When NbBe in No. 63 is calculated with r²SCAN, the atomic volume is 13.3 Å^3/atom. We ran GGA-PBEsol on C15 ScAl2 in Fd-3m and found that its atomic volume is 17.8 Å^3/atom. When Zr₂Mo₃Co in No. 194 is calculated with r²SCAN, the atomic volume is 17.2 Å^3/atom. When Co₂CuSnGe in No. 51 is calculated with r2SCAN+rVV10, the atomic volume is 13.8 Å^3/atom. When LiMg₂AlSe₄ in No. 121 is calculated with HSE, the atomic volume is 24.9 Å^3/atom. When PrAuGa2 in R-3m is calculated with r²SCAN, the atomic volume is 20.3 Å^3/atom. We ran r2SCAN+rVV10 on Nd₃S₂Br₅ in No. 62 and found that its atomic volume is 27.7 Å^3/atom. We ran r2SCAN+U on Gd₇ScV₈F₄₈ in No. 225 and found that its atomic volume is 17.6 Å^3/atom. We ran r²SCAN on CuAl₅ in No. 123 and found that its atomic volume is 15.0 Å^3/atom. We ran HSE on AgGaO2 in Pna21 and found that its atomic volume is 13.8 Å^3/atom. In experiments on it, the volume is 13.59 Å³/atom (293 K, diffraction). When Na5YO4 in Immm is calculated with r2SCAN+rVV10, the atomic volume is 14.1 Å^3/atom. When La₃AsO in No. 221 is calculated with r2SCAN+rVV10, the atomic volume is 23.7 Å^3/atom. We ran r2SCAN+U on ZnMnFe4O8 in F-43m and found that its atomic volume is 10.9 Å^3/atom. When CeBi₃S₆ in No. 11 is calculated with r2SCAN+rVV10, the atomic volume is 25.7 Å^3/atom. When Ti₂CO in No. 166 is calculated with r²SCAN, the atomic volume is 10.0 Å^3/atom. When Hf₈SbTe₇Se₃₂ in No. 12 is calculated with LDA, the atomic volume is 24.8 Å^3/atom.